trimanganese silicide (space group Pm-3n, no. 223) by GGA-PBE => bulk modulus 198 GPa
CoNi4Ga6 (space group P4/mmm, no. 123) by r2SCAN meta-GGA => bulk modulus 159 GPa
cubic antiperovskite Ni3ZnN by GGA-PBE => bulk modulus 195 GPa
Bi2SnTe4 (space group R-3m, no. 166) by r2SCAN+rVV10 => bulk modulus 32 GPa [experimental value: bulk modulus = 35 GPa (synchrotron powder XRD in a diamond anvil cell)]
Ti5WSi4 (space group P4/mnc), no spin by r2SCAN meta-GGA => bulk modulus 171 GPa
D019 WIr3 by r2SCAN meta-GGA => bulk modulus 382 GPa
MoAl5BC3 (space group P3m1, no. 156) by r2SCAN meta-GGA => bulk modulus 176 GPa
HfNiBeB3 (space group Amm2, no. 38) by r2SCAN meta-GGA => bulk modulus 220 GPa
YNiIr2Si2 (space group Imma, no. 74) by r2SCAN meta-GGA => bulk modulus 200 GPa
monoclinic iron(III) arsenate (space group P2_1/c, no. 14) by r2SCAN+U => bulk modulus 82 GPa
FeNiSi2 (space group R3) by r2SCAN meta-GGA => bulk modulus 223 GPa
LaEuHf3N5 (space group R3m) by r2SCAN meta-GGA => bulk modulus 197 GPa